{"compound": "monoclinic Pb3ZnS3Se", "space_group": "Pm", "method": "GGA-PBEsol", "volume [Å³/atom]": 29.4}
{"compound": "tetragonal In2AsN", "space_group": "P-4m2", "system": "-3% (001) biaxial strain", "method": "r²SCAN", "volume [Å³/atom]": 20.9}
{"compound": "CaCNBi", "space_group": "R3m", "method": "GGA-PBEsol", "volume [Å³/atom]": 23.1}
{"compound": "orthorhombic In3GaPAs3", "space_group": "Pmm2", "method": "WC", "volume [Å³/atom]": 26.5}
{"compound": "Ruddlesden-Popper Sr2SnO4", "space_group": "I4/mmm", "method": "rigid-ion Morse (force field)", "volume [Å³/atom]": 15.0}
{"compound": "Cu2Te", "space_group": "Fm-3m", "method": "SevenNet-l3i5 (machine-learned potential)", "volume [Å³/atom]": 19.3}
{"compound": "PbCdTe2", "space_group": "I4/mcm", "system": "at 4.5 GPa", "method": "SevenNet-0 (machine-learned potential)", "volume [Å³/atom]": 28.2}
{"compound": "orthorhombic VTaO4", "space_group": "Cmmm", "method": "GGA-PBE", "volume [Å³/atom]": 11.3}
{"compound": "tetragonal BaLa2HfO6", "space_group": "P4/mmm", "method": "PET-OMat-S (machine-learned potential)", "volume [Å³/atom]": 18.0}
{"compound": "CdCrTe2", "space_group": "Cm", "method": "PET-OMat-S (machine-learned potential)", "remark": "not the ground state; doubtful", "volume [Å³/atom]": 33.2}
{"compound": "10H-ZnS", "space_group": "P63mc", "method": "r²SCAN", "volume [Å³/atom]": 19.6, "observed": "volume = 19.76 Å³/atom (10-layer polytype, diffraction)"}
{"compound": "rocksalt YAs", "space_group": "Fm-3m", "method": "rev-vdW-DF2", "volume [Å³/atom]": 24.5, "observed": "volume = 24.21 Å³/atom (diffraction)"}